{"formula": "ordered Mg0.5Zn0.5Hf0.5Ti0.5N2", "sg": "P2/m, No. 10", "xc": "PET-OMat-S (machine-learned potential)", "formation energy [eV per atom]": -1.15}
{"formula": "Al4NP2Sb", "sg": "P-4m2, No. 115", "case": "(110) plane strained biaxially by -0.8%", "xc": "HSE06", "average volume per atom [Å³/atom]": 18.8}
{"formula": "Ru3HgSiGe", "sg": "I4/mmm", "xc": "HSE06", "C33 [GPa]": 325.7, "C44 [GPa]": 51.17, "Voigt-Reuss-Hill Poisson ratio ν_VRH": 0.340, "longitudinal sound speed in the polycrystalline material [km/s]": 5.213, "shear sound speed (polycrystalline) [km/s]": 2.570, "Debye temperature from elastic constants [K]": 355.7}
{"formula": "In4AlAs2Bi3", "sg": "Imm2, No. 44", "xc": "PET-OMAD-S (machine-learned potential)", "average volume per atom [Å³/atom]": 32.5}
{"formula": "TaW2Mo", "sg": "Immm, No. 71", "case": "pressure: 16 GPa", "xc": "PET-OMAD-S (machine-learned potential)", "remark": "without LO-TO splitting", "maximum zone-center phonon frequency (no LO-TO splitting) [cm⁻¹]": 275}
{"formula": "Pb2GeTe2F2", "sg": "P-4m2, No. 115", "xc": "SCAN+rVV10", "average volume per atom [Å³/atom]": 25.2}
{"formula": "ordered Cs0.75Rb0.25PbI3", "sg": "Pm, No. 6", "xc": "PBEsol", "me* [mₑ]": 0.49}
{"formula": "YNi2B2C", "sg": "I4/mmm", "xc": "PBEsol", "computed bandgap energy [eV]": 0.00, "lab value": "band gap = 0 eV (a metal, no gap)"}
{"formula": "NaCl-type HfC", "case": "uniaxial [110] strain of +1.5%, laterally clamped", "xc": "PET-OMat-S (machine-learned potential)", "remark": "without LO-TO splitting", "maximum zone-center phonon frequency (no LO-TO splitting) [cm⁻¹]": 370}
{"formula": "ZrS2", "sg": "P63mc, No. 186", "case": "+3% [11-20] uniaxial strain", "xc": "HSE06+D3", "average volume per atom [Å³/atom]": 23.8}
{"formula": "orthorhombic AgCNS", "case": "under biaxial strain of -3% in the (001) plane, other dimensions fixed", "xc": "LDA", "strain energy [meV per atom]": 8.285, "direction-averaged in-plane stress σip (positive for tension) [GPa]": -2.710}
{"formula": "CaP2O6", "sg": "C2/m, No. 12", "xc": "r2SCAN", "average volume per atom [Å³/atom]": 13.4, "lab value": "CaP2O6 (Cc): volume = 13.07 Å³/atom (296 K, diffraction)"}
{"formula": "V6GeSn5", "sg": "P3m1, No. 156", "xc": "r²SCAN+rVV10", "remark": "doubtful: the run may have ended in a false, metastable or unconverged electronic or spin state", "density of states N(E) averaged over approximately EF ± 0.4 eV [states/eV per atom]": 0.750, "spin polarization P close to the Fermi level [%]": 15.10, "highest spin magnetic moment among all atomic sites [μB]": 2.082}
{"formula": "Al3BP4", "sg": "Cm", "xc": "PBEsol", "longitudinal sound speed in the polycrystalline material [km/s]": 8.240, "shear sound speed (polycrystalline) [km/s]": 4.684, "Debye temperature from elastic constants [K]": 591.2}
{"formula": "MgAg2SnS4", "sg": "I-42m, No. 121", "xc": "vdW-DF3-opt1", "me* [mₑ]": 0.11}
{"formula": "AuGeSiP3", "sg": "Cm", "xc": "LDA", "computed bandgap energy [eV]": 0.00}
{"formula": "MnIn", "sg": "P6/mmm", "case": "-2% uniaxial strain along [11-20]", "xc": "HSE06", "magnetic moment per atom [μB per atom]": 1.99}
{"formula": "ordered Ba0.5Sr0.5Bi5", "sg": "C2/m, No. 12", "case": "shear strain of +2.25% between the [010] and [100] directions", "xc": "PET-OMat-S (machine-learned potential)", "remark": "doubtful: it relaxed to a cell whose proportions differ from the given one's by over 8%", "lowest optical-branch frequency at the BZ center (negative for an imaginary mode) [cm⁻¹]": 17.12}
{"formula": "LiIn2SbS2", "sg": "I-4m2", "xc": "PET-OMat-S (machine-learned potential)", "lowest optical-branch frequency at the BZ center (negative for an imaginary mode) [cm⁻¹]": 35.34, "directionally averaged lattice thermal conductivity κL at 300 K [W/m·K]": 6.391, "basal-plane (⊥ c) lattice thermal conductivity at T = 300 K [W/m·K]": 8.064, "lattice thermal conductivity (κxx + κyy + κzz)/3 at 300 K with one isotope per element [W/m·K]": 6.413}
{"formula": "CaCd2Ag2", "sg": "I4/mmm, No. 139", "xc": "r2SCAN", "c-axis resistivity scaling figure of merit (ρ0λ) [10⁻¹⁶ Ω m²]": 10.28}
{"formula": "thortveitite (Sc2Si2O7)", "xc": "DD-RSH-CAM", "computed bandgap energy [eV]": 8.66}
{"formula": "ordered AlAs0.25Sb0.75", "sg": "I-42m, No. 121", "xc": "HSE06", "computed bandgap energy [eV]": 1.68}
{"formula": "Sr2LaTaO6", "sg": "C2/m", "case": "on the lattice of Ba2LaTaO6", "xc": "HSE06+BSE", "remark": "doubtful", "binding energy of the lowest zero-momentum exciton [eV]": 0.748, "lowest dipole-allowed exciton energy [eV]": 4.769, "BSE refractive index at 589 nm": 2.135}
{"formula": "LaPtGe2Al", "sg": "I4mm", "case": "on the lattice of LaPtGe2Si", "xc": "OFR2", "density of states N(E) averaged over approximately EF ± 0.2 eV [states/eV per atom]": 0.379}